ScNbSn (space group P4/nmm); PBEsol; volume 21.0 Å³ per atom
tetragonal Ir2LaP2 (space group I4/mmm), P = 6 GPa; PBEsol; lowest optical phonon at the zone centre (negative if imaginary) 100.2 cm⁻¹
monoclinic Se3Ta2 (space group P2_1/m); HSE06; calculated band gap 0.00 eV
trigonal MgSe3Sn2 (space group P-3m1); HSE06 (remark: doubtful); calculated band gap 0.22 eV
Ba3SrNb2O9 (space group P-3m1), -3% biaxial strain in the (10-10) plane; SevenNet-0 (machine-learned potential); volume 15.8 Å³ per atom; vs expt.: unstrained Ba3SrNb2O9 (P63/mmc): volume = 16.33 Å³/atom (diffraction)
trigonal Ga3Hg3I3Se2Te (space group P31m); rVV10; shear modulus (Hill average) 12.17 GPa; Young's modulus (Hill average) 31.43 GPa; highest zone-centre vibration of the computed cell 237.9 cm⁻¹; energy of mixing from HgGaTeI and HgGaSeI in the P3m1 structure -0.296 meV/atom; Poisson's ratio (Hill average) 0.291
tetragonal F5PdRb2 (space group P4/mmm); HSE06; density of states within about 0.2 eV of the Fermi level 0.055 states/eV per atom
Lu6NbO12 (space group R-3); r2SCAN; lowest optical phonon at the zone centre (negative if imaginary) 87.56 cm⁻¹
tetragonal Ag2BeSnTe4 (space group I-4); optB86b-vdW (remark: doubtful: it includes the strain energy of another functional's geometry); formation energy -0.14 eV per atom
monoclinic As4OSSe4 (space group Cm); LDA (remark: doubtful); hole mass (harmonic mean over directions) 0.211 m_e
Sc2O2S (space group P-3m1); SevenNet-0 (machine-learned potential) (remark: without LO-TO splitting); highest zone-center phonon 484 cm⁻¹
In3Al2P3As2 (space group R3m), at 1.5 GPa; LDA; volume 23.4 Å³ per atom
hexagonal AlC2MgV4 (space group P-6m2); PBEsol; density of states within about 0.2 eV of the Fermi level 0.581 states/eV per atom; shear modulus (Hill average) 108.1 GPa; Young's modulus (Hill average) 260.8 GPa; elastic constant C11 314.2 GPa; elastic constant C12 62.55 GPa; elastic constant C13 78.30 GPa
rhombohedral C3Nb2Zr2 (space group R3m); PET-OMAD-S (machine-learned potential); bulk modulus 186 GPa
monoclinic In2O7Ti2 (space group C2/m); N12 (remark: doubtful: it includes the strain energy of another functional's geometry); formation energy -2.34 eV per atom
tetragonal MgSe4SiTl2 (space group I-42m), biaxial ε_∥ = +2%, (001) plane; SCAN; energy relative to the unstrained cell 3.511 meV/atom; mean in-plane stress, positive in tension 1.052 GPa